crystal  symmetry  case  functional  remark  result  observed
TiWO5  Pm  at 5 GPa  PBEsol  -  lattice constant a 6.076 Å; lattice constant b 3.684 Å; lattice constant c 7.206 Å; density 6.424 g/cm³; mean distance to the nearest neighbour 1.854 Å; shortest distance from W to its first shell of neighbours 1.777 Å  -
As2S3  -  free-standing 2D crystal  PBEsol+D3(BJ)  -  ionization energy 5.6 eV  -
Li2CuO2 (lithium copper oxide)  C2/c  -  WC  -  density of states within about 0.2 eV of the Fermi level 0.600 states/eV per atom  -
Ag2La2Si3O10  I4/mmm  -  r2SCAN  -  volume 11 Å³/atom  -
W2Ti2SeSTe6  Pm  +0.75% (001) biaxial strain  rev-vdW-DF2  -  volume 25 Å³/atom  -
WMn3Co4P4 (tungsten manganese cobalt phosphide)  Pm  +1.5% (100) biaxial strain  SevenNet-0 (machine-learned potential)  -  volume 12 Å³/atom  -
HfCoNiSi2 (hafnium cobalt nickel silicide)  I-4m2  -  PBEsol  -  lattice constant a 3.688 Å; lattice constant c 9.630 Å; density 8.934 g/cm³; mean distance to the nearest neighbour 2.356 Å; shortest distance from Hf to its first shell of neighbours 2.849 Å; longest distance from Hf to its first shell of neighbours 3.032 Å  -
Mn3GaN  Pm-3m  +0.5% biaxial strain in the (001) plane  MACE-MPA-0 (machine-learned potential)  -  volume 11 Å³/atom  unstrained Mn3GaN (Pm-3m): volume = 11.85 Å³/atom (diffraction)
Al3PAs2  P3m1  -  LDA  without LO-TO splitting  top optical phonon 435 cm-1  -
Hf2S3Se  P3m1  -  PBE+D3(BJ)  -  mean electron mass 0.57 m_e  -
WMoSSe3  P3m1  -  PBE+D3(BJ)  -  lattice constant a 3.243 Å; lattice constant c 12.58 Å; density 7.952 g/cm³; mean distance to the nearest neighbour 2.488 Å  -
GeSiN2O  Cm  +2% (001) biaxial strain  HSE06@PBE  -  theoretical band gap 4.9 eV  -
PbHgS2  R-3m  -  MACE-MPA-0 (machine-learned potential)  -  volume 24 Å³/atom  -
As2STe2  Cm  -  revTPSS  -  theoretical band gap 0.2 eV  -
IrPtCu6 intermetallic  P-6m2  -  MACE-MPA-0 (machine-learned potential)  -  bulk modulus 161 GPa  -
HfWC2 (hafnium tungsten carbide)  Pmm2  -  r2SCAN  -  density of states within about 0.2 eV of the Fermi level 0.669 states/eV per atom; mean Fermi velocity 3.168 10⁵ m/s  -